IrTiSc (Pnma, No. 62), (010)-oriented surface, 8.6 Å slab / HSE06 / theoretical energy band gap: 0.00 eV
Zr3GeO8 (I-42m, No. 121), Sn-for-Zr substitution (Sn_Zr) (8-fold site), 1 in every 6 substituted / PBEsol / theoretical width of the largest electronic gap close to E_F: 3.144 eV / theoretical energy separation between the highest filled and lowest empty states: 3.144 eV
Ga4B3P7 (Cm, No. 8), neutral vacant P site (Va_P) (site 2 of 7), 42-atom simulation cell, with respect to the elemental phases / PET-OMat-S (machine-learned potential) / ΔE_f: 2.81 eV
InBiS3 (Pnma, No. 62) / optPBE-vdW / theoretical width of the largest electronic gap close to E_F: 1.540 eV / theoretical energy separation between the highest filled and lowest empty states: 1.540 eV; vs observed: InBiS3 (Pnma): band gap 1.3 eV (film, 500 nm, optical absorption)
Sn2Ge5C (Pm, No. 6), neutral vacant Ge site (Va_Ge) (site 4 of 5), 32-atom simulation cell, with respect to the elemental phases / r2SCAN (remark: doubtful: a label or description may not fit the structure that was computed) / ΔE_f: 0.46 eV
Al2Ge2O7 (P21/c, No. 14), (010)-oriented surface, 14.4 Å slab / TASK / IP: 8.20 eV
Al2Nb3ZrC2 (P3m1, No. 156), (11-20)-oriented surface, 4.7 Å slab / r2SCAN+rVV10 / vacuum work function: 3.69 eV
VTi2WC4 (R-3m, No. 166), neutral vacant C site (Va_C) (next to 3 Ti and 3 V), 32-atom simulation cell, with respect to the elemental phases / PET-MAD-S 1.6 (machine-learned potential) / ΔE_f: 0.52 eV